Computed values

Calculations on SiW (P4/nmm, No. 129) with DFT-LDA yield an average DOS within approximately ±0.2 eV of the Fermi level of 0.240 states/eV per atom and an average Fermi velocity of 4.754 10⁵ m/s.

Calculations on RhV (Cmmm, No. 65) ((100)-plane biaxial strain: +1.5%) with DFT (PBEsol) yield an average DOS within approximately ±0.2 eV of the Fermi level of 0.792 states/eV per atom, an average Fermi velocity of 2.569 10⁵ m/s, an E(ε) − E(0) of 5.969 meV/atom and a mean biaxial stress (tension positive) of 4.861 GPa.

Calculations on AsCa2HgN (P4/mmm, No. 123) (lattice parameters set to Ca2HgNSb values) with r2SCAN meta-GGA yield an average DOS within approximately ±0.2 eV of the Fermi level of 0.270 states/eV per atom.

With DFT (PBEsol), we obtain for Ga3Ge2Y3Zn (P-62m, No. 189) an average DOS within approximately ±0.2 eV of the Fermi level of 0.348 states/eV per atom, a Voigt–Reuss–Hill shear modulus of 45.39 GPa, a VRH Young's modulus of 115.2 GPa, an elastic stiffness constant C11 of 132.5 GPa, an elastic stiffness constant C12 of 58.44 GPa and an elastic stiffness constant C13 of 54.03 GPa.

With HSE06 hybrid DFT, we obtain for face-centered cubic metallic silver ((111)-plane biaxial strain: -1.5%) an average DOS within approximately ±0.2 eV of the Fermi level of 0.229 states/eV per atom and an average Fermi velocity of 16.32 10⁵ m/s.

Calculations on As2C2Nb3Ta (P3m1, No. 156) with DFT-LDA yield an average DOS within approximately ±0.2 eV of the Fermi level of 0.349 states/eV per atom.

Calculations on Ag2CuSiTe4 (I-42m) (+3% uniaxial strain along [001]) with DFT-LDA yield an average DOS within approximately ±0.2 eV of the Fermi level of 0.459 states/eV per atom.

With DFT-LDA, we obtain for AlCuPt2 (Pmmm, No. 47) an average DOS within approximately ±0.2 eV of the Fermi level of 0.224 states/eV per atom and an average Fermi velocity of 8.740 10⁵ m/s.

Calculations on Al6CuRh (Cmmm, No. 65) with DFT (PBEsol) yield an average DOS within approximately ±0.2 eV of the Fermi level of 0.385 states/eV per atom, a Voigt–Reuss–Hill shear modulus of 39.98 GPa, a VRH Young's modulus of 106.8 GPa, a VRH Poisson's ratio of 0.335, a polycrystalline longitudinal sound velocity of 5.915 km s⁻¹ and a speed of sound (shear waves, polycrystal) of 2.944 km s⁻¹.

With r²SCAN+SOC, we obtain for CGe2Si5 (R3m, No. 160) an average DOS within approximately ±0.2 eV of the Fermi level of 0.058 states/eV per atom.

With mTASK, we obtain for BrClNb (P3m1, No. 156) (lattice parameters set to VBrCl values) (remark: doubtful: a missing or small moment may come from starting with too little spin, or none) an average DOS within approximately ±0.2 eV of the Fermi level of 0.690 states/eV per atom and an average Fermi velocity of 4.437 10⁵ m/s.

With r²SCAN+rVV10, we obtain for SSe5W2Zr (P3m1, No. 156) an average DOS within approximately ±0.2 eV of the Fermi level of 0.316 states/eV per atom.

Calculations on Ru2WZn (Fm-3m, No. 225) (under 5 GPa) with LAK yield an average DOS within approximately ±0.2 eV of the Fermi level of 0.100 states/eV per atom.

Calculations on Sn2S3Te (P3m1) (on the lattice of Zr2S3Te) with BEEF-vdW yield an average DOS within approximately ±0.2 eV of the Fermi level of 0.313 states/eV per atom.

With DFT (PBEsol), we obtain for Al2Cu2IrPtTi2 (P-4m2, No. 115) (remark: doubtful: the average over energy may be far from the value at the Fermi level itself, and can even change the other way) an average DOS within approximately ±0.2 eV of the Fermi level of 0.632 states/eV per atom.

Calculations on AsPbTe2Zr2 (P-4m2, No. 115) with vdW-DF3-opt1 yield an average DOS within approximately ±0.2 eV of the Fermi level of 0.412 states/eV per atom.

With LDA (VWN), we obtain for GaGeLa2Sn2 (P-6m2, No. 187) an average DOS within approximately ±0.2 eV of the Fermi level of 0.577 states/eV per atom.

Calculations on AsBInP (Pmm2, No. 25) with DFT (PBEsol) yield an average DOS within approximately ±0.2 eV of the Fermi level of 0.105 states/eV per atom, a Voigt–Reuss–Hill shear modulus of 41.03 GPa, a VRH Young's modulus of 106.8 GPa, a VRH Poisson's ratio of 0.301, a Vickers hardness (empirical model) of 6.195 GPa and a polycrystalline longitudinal sound velocity of 5.301 km s⁻¹.

Calculations on MoSe2Te2Ti (P2/m, No. 10) (lattice parameters set to HfTiSe2Te2 values) with DFT-LDA yield an average DOS within approximately ±0.2 eV of the Fermi level of 0.978 states/eV per atom and a maximum site-projected spin moment of 0.000 Bohr magnetons.

Calculations on La3RuZn2 (P4/mmm, No. 123) with DFT (PBEsol) yield an average DOS within approximately ±0.2 eV of the Fermi level of 1.091 states/eV per atom.

Calculations on L10 CoPt (P4/mmm, No. 123) (+1.2% uniaxial deformation along [110]) with BEEF-vdW yield an average DOS within approximately ±0.2 eV of the Fermi level of 1.148 states/eV per atom, an average Fermi velocity of 3.669 10⁵ m/s, a spin polarisation of the electronic states near the Fermi level of -66.75 %, a maximum site-projected spin moment of 1.943 Bohr magnetons, an E(ε) − E(0) of 1.041 meV/atom and an axial stress under uniaxial loading (tensile positive) of 2.055 GPa. When CoPt (P4/mmm) is measured, the ordered moment is 1.7 μB (for Co, on a powder).

With r²SCAN+SOC, we obtain for Heusler NbCo2Al (Fm-3m) (-0.8% biaxial strain in the (001) plane) an average DOS within approximately ±0.2 eV of the Fermi level of 0.211 states/eV per atom, a maximum site-projected spin moment of 1.174 Bohr magnetons and a max. abs. orbital moment on a single atom of 0.031 Bohr magnetons. As measured, unstrained NbCo2Al (Fm-3m) has an ordered moment of 0.67 μB (for Co).

Calculations on CaCu2 (Imma, No. 74) with HISS yield an average DOS within approximately ±0.2 eV of the Fermi level of 0.308 states/eV per atom.

With r2SCAN meta-GGA, we obtain for Co4Si4TaZr (Cmmm, No. 65) ((001)-plane biaxial strain: -0.8%) an average DOS within approximately ±0.2 eV of the Fermi level of 0.402 states/eV per atom, an E(ε) − E(0) of 2.492 meV/atom and a mean biaxial stress (tension positive) of -3.899 GPa.